molybdenum iron gallium nitride (MoFe2GaN) (P4/mmm) was studied in PBEsol, where its total magnetic moment per atom equals 0.7 μ_B/atom. Fe3Al2Ge (P-3m1) was studied in PET-OMat-S (machine-learned potential), where its E_f equals -0.3 eV per atom. WMoRh2 intermetallic (P4/mmm) was studied in PBEsol (remark: without LO-TO splitting), where its highest-frequency Γ mode without LO–TO splitting equals 223 cm⁻¹. Within r2SCAN, scandium indium nitride (Sc3InN4) (Pmmm) is found to have a unit-cell edge length a of 3.224 angstrom, a lattice parameter b of 4.557 angstrom, a lattice constant c of 6.417 angstrom, a calculated density of 5.384 g/cm³ and a mean nearest-neighbor separation of 2.256 angstrom. potassium indium sulfide (KInS) (P21/m) (ε_biax = +3% in the (001) plane, all other strains zero) was studied in r²SCAN+SOC, where its ΔE vs. the undeformed cell equals 5.409 meV per atom and its average in-plane normal stress (+ tensile, − compressive) equals 0.897 GPa. Within HSE06, francium magnesium telluride (Fr2MgTe2) (Ibam) is found to have a theoretical lowest direct bandgap of 2.845 eV. Within r2SCAN, Fe4AsP (Imma) (remark: not the ground state) is found to have a theoretical band gap of 0.0 eV. Within HSE06, BaSbO3 (R3) is found to have an E_f of -1.9 eV per atom. Within HSE06, Mg2ZrCu (P4/mmm) is found to have an electronic density of states near the Fermi level (within about 0.2 eV) of 0.620 states/eV per atom and a mean carrier speed at the Fermi energy of 5.571 10⁵ m/s. Cu2InGaSeS3 (Cm) was studied in PBEsol, where its Voigt–Reuss–Hill shear modulus equals 29.96 GPa, its polycrystalline Young's modulus (Hill) equals 79.68 GPa, its maximum zone-centre phonon frequency ω_max of the modelled cell equals 344.7 cm⁻¹, its energy of mixing ΔE_mix (reference states: Cu2InGaS4 and Cu2InGaSe4, both in space group I-42m) equals 3.417 meV per atom, its Poisson's ratio from the Hill-averaged bulk and shear moduli equals 0.330 and its polycrystalline longitudinal elastic wave velocity v_l equals 4.860 km s⁻¹. CdZn2Se2S (Cc) was studied in r2SCAN, where its hole effective mass m_h* harmonically averaged over directions equals 0.303 m₀, its maximum zone-centre phonon frequency ω_max of the modelled cell equals 304.9 cm⁻¹ and its energy of mixing ΔE_mix (reference states: CdZn2Se3 and CdZn2S3, both in space group Cc) equals 1.077 meV per atom. NaCl-type InP was studied in r2SCAN, where its elastic tensor component C44 equals 33.07 GPa, its Poisson's ratio from the Hill-averaged bulk and shear moduli equals 0.288, its polycrystalline longitudinal elastic wave velocity v_l equals 4.922 km s⁻¹, its polycrystalline transverse sound velocity equals 2.684 km s⁻¹ and its elastic-constant Debye temperature T_D equals 324.4 K. Experiment gives InP (cubic, F-43m) a Debye temperature of 420 K (300 K). Experiment gives InP (zincblende, F-43m) a Poisson's ratio of 0.369 (300 K, stress and strain within {111} plane; derived from measured elastic constants, ultrasonic wave velocity), a longitudinal speed of sound of 5.13 km/s (300 K) and a transverse speed of sound of 3.1 km/s (300 K). Within HSE12s, wolframite InTaO4 (P2/c) (-1% biaxial strain in the (001) plane) is found to have a theoretical lowest direct bandgap of 5.958 eV, a ΔE vs. the undeformed cell of 2.460 meV per atom and an average in-plane normal stress (+ tensile, − compressive) of -3.359 GPa. Within PBEsol, KRhSSe (R3m) is found to have a theoretical band gap of 0.9 eV. cesium bromide (CsBr) (P63/mmc) (starting prototype: wurtzite) was studied in r2SCAN, where its calculated density equals 2.907 g/cm³, its mean nearest-neighbor separation equals 3.589 angstrom, its unit-cell edge length a equals 6.217 angstrom, its lattice constant c equals 7.265 angstrom and its smallest separation between any cesium atom and another atom equals 3.589 angstrom. In the lab, CsBr (cubic, Pm-3m) shows a density of 4400 kg/m³ (298 K). Within HSE06, TaWRu3 intermetallic (Cmcm) is found to have an atomic volume of 15 A^3/atom. Within r²SCAN+D3(BJ), TiS3 (Cmcm) (+1.5% biaxial strain in the (010) plane, other dimensions held) is found to have a ΔE vs. the undeformed cell of 4.192 meV per atom and an average in-plane normal stress (+ tensile, − compressive) of 2.313 GPa. Cd2Zn4S3Te3 (P3m1) was studied in r2SCAN, where its minimum optical phonon frequency ω_min at the Γ point (imaginary modes negative) equals 20.41 cm⁻¹, its lattice thermal conductivity (κ_xx + κ_yy + κ_zz)/3 at 300 K equals 2.886 W/(m K), its phonon thermal conductivity κ_ph in the plane normal to c at 300 K equals 3.380 W/(m K) and its average lattice thermal conductivity of the isotopically pure crystal at 300 K equals 2.936 W/(m K). Within PBEsol, Ba3Mg2 (P-3m1) is found to have an electronic density of states near the Fermi level (within about 0.2 eV) of 1.344 states/eV per atom, a Drude plasma energy ħω_p averaged over directions of 2.709 eV, a Drude ħω_p (ab-plane component) of 2.779 eV, a bare c-axis plasma frequency ω_p,c of 2.562 eV, an orientation-averaged ρλ product of 22.59 10⁻¹⁶ Ω m² and a ρλ figure of merit for basal-plane transport of 21.75 10⁻¹⁶ Ω m². NbRu2Zn intermetallic (Fm-3m) (external pressure of 10 GPa) was studied in PBEsol, where its electronic density of states near the Fermi level (within about 0.2 eV) equals 0.837 states/eV per atom and its mean carrier speed at the Fermi energy equals 3.598 10⁵ m/s. Within PET-OMAD-S (machine-learned potential), CaPdCuGa intermetallic (R3m) is found to have a Voigt–Reuss–Hill shear modulus of 25.05 GPa, a polycrystalline Young's modulus (Hill) of 64.84 GPa, an elastic tensor component C11 of 134.8 GPa, an elastic tensor component C12 of 62.74 GPa, an elastic tensor component C13 of 22.65 GPa and an elastic tensor component C33 of 54.48 GPa. Within PBEsol, palladium indium carbide (Pd3InC) (Pm-3m) is found to have a minimum optical phonon frequency ω_min at the Γ point (imaginary modes negative) of 68.43 cm⁻¹. hafnium ruthenium titanium silicide (HfRuTiSi2) (I-4m2) (lattice fixed to that of HfRuNiSi2) was studied in HSE06, where its minimum optical phonon frequency ω_min at the Γ point (imaginary modes negative) equals 131.6 cm⁻¹. Within PET-OMAD-S (machine-learned potential), In3Al2AsSb4 (R3m) is found to have a bulk modulus B of 46 GPa. Within r²SCAN+D3(BJ), orthorhombic Sb2Se3 (Pnma) is found to have an atomic volume of 28 A^3/atom. Experimentally, Sb2Se3 (Pnma) has a volume of 27.09 Å³/atom (diffraction). Within HISS, YCd2SbO6 (R3) is found to have an atomic volume of 13 A^3/atom. Within DD-PBE0, SrCaC2O6 (R-3) is found to have a theoretical band gap of 8.9 eV. Within r2SCAN, half-Heusler TiPdGe (remark: doubtful) is found to have an ε_s of 25. K2HgSiS4 (I-42m) was studied in MS1, where its conduction-band effective mass equals 0.28 m₀. Within PBEsol, Cd3Hg3Se5Te (P3m1) (-1.5% biaxial strain in the (10-10) plane) is found to have a ΔE vs. the undeformed cell of 2.531 meV per atom and an average in-plane normal stress (+ tensile, − compressive) of -0.957 GPa. Cu2AgAu intermetallic (P2/m) (lattice fixed to that of Pd2AgAu) was studied in EAM (force field), where its minimum optical phonon frequency ω_min at the Γ point (imaginary modes negative) equals 49.62 cm⁻¹. Within r2SCAN, CuRh3 intermetallic (I4/mmm) (lattice fixed to that of IrRh3) is found to have a resistivity ρ at 300 K of 15 uOhm cm.